Simulation summary

zinc-blende AlAs (F-43m) by LDA → ν_VRH 0.270, theoretical Vickers hardness (H_v, empirical model) 6.217 GPa, polycrystalline P-wave velocity 5.876 km s⁻¹, polycrystalline transverse sound velocity 3.300 km s⁻¹, θ_D from elastic constants 388.0 K; vs experiment: Poisson's ratio 0.27, Knoop hardness 5 GPa, longitudinal speed of sound 5.7 km/s (approximate, derived from GaAs/AlAs superlattice line frequencies with elastic model, along growth axis, Raman folded acoustic phonons), Debye temperature 417 K (sphalerite)
wurtzite InSb by PBE → Voigt–Reuss–Hill shear modulus 18.71 GPa, polycrystalline Young's modulus (Hill) 47.92 GPa, C11 63.17 GPa, C12 25.67 GPa, C13 18.86 GPa, C33 74.86 GPa; vs experiment: InSb (zincblende, F-43m): shear modulus 24.2 GPa (isotropic polycrystal average), Young's modulus 61.9 GPa (isotropic polycrystal average)
trigonal LuCuNBr (P3m1), on the lattice of LuCuNI by GW (G0W0@PBE) (remark: doubtful) → calculated E_g^dir 2.416 eV
rock-salt TiN (Fm-3m), +2% uniaxial strain along [001] by GFN1-xTB (tight binding) → minimum optical phonon frequency ω_min at the Γ point (imaginary modes negative) 240.6 cm⁻¹
cubic SnTe by SCAN → V/N 31.7 Å³ per atom; vs experiment: volume 31.45 Å³/atom (diffraction)
orthorhombic BeGeCTe (I2_12_12_1), +1.5% biaxial strain in the (010) plane by PBEsol → V/N 16.8 Å³ per atom
WMoO6 (C2/m) by PBE (remark: doubtful: the gap is so narrow that the bands may be inverted) → hole effective mass m_h* harmonically averaged over directions 1.901 m0
orthorhombic CuTaS3 (Pnma), -1.5% uniaxial strain along [001] by PBEsol → V/N 18.9 Å³ per atom; vs experiment: unstrained CuTaS3 (Pnma): volume 19.80 Å³/atom (diffraction)